Computed values

| Compound | Symmetry | Case | Functional | Remark | Result | measured |
|---|---|---|---|---|---|---|
| RbKO2 | C2/c | +0.75% uniaxial strain along [001] | HSE | - | cell parameter a 6.921 Å; unit-cell edge length b 7.173 Å; c-axis lattice parameter 6.739 Å; density ρ 3.115 g cm⁻³; average nearest-neighbor distance 2.108 Å; distance from potassium to the closest atom in its first coordination shell 2.690 Å | - |
| monoclinic Cu2SiS3 | Cc | -1.5% biaxial strain in the (001) plane | HSE | - | computed band gap E_g 2.43 eV | unstrained Cu2SiS3 (Cc): band gap = 2.56 eV (powder) |
| intermetallic Mn2RhIn | F-43m, No. 216 | - | AM05 | not the ground state | E_f 0.06 eV per atom | - |
| CoNi2Cu3Zn3Al3 | Cmm2 | - | SevenNet-0 (machine-learned potential) | - | E_f -0.31 eV per atom | - |
| AgNi2AlO4 (silver nickel aluminum oxide) | I-42m, No. 121 | +2.4% biaxial strain in the (110) plane | GGA-PBEsol | - | largest atomic spin magnetic moment 1.490 μB; E(ε) − E(0) 6.771 meV per atom; mean biaxial stress (tension positive) 3.894 GPa | - |
| cadmium germanium nitride (CdGeN2) | R-3m, No. 166 | - | r²SCAN | - | computed band gap E_g 0.00 eV | - |
| intermetallic ReAlPb | P4/nmm, No. 129 | - | LAK | doubtful: it includes the strain energy of another functional's geometry | E_f 0.24 eV per atom | - |
| BSi2As | I-42d | - | DFT-LDA | without LO-TO splitting | maximum zone-center phonon frequency (no LO-TO splitting) 753 cm⁻¹ | - |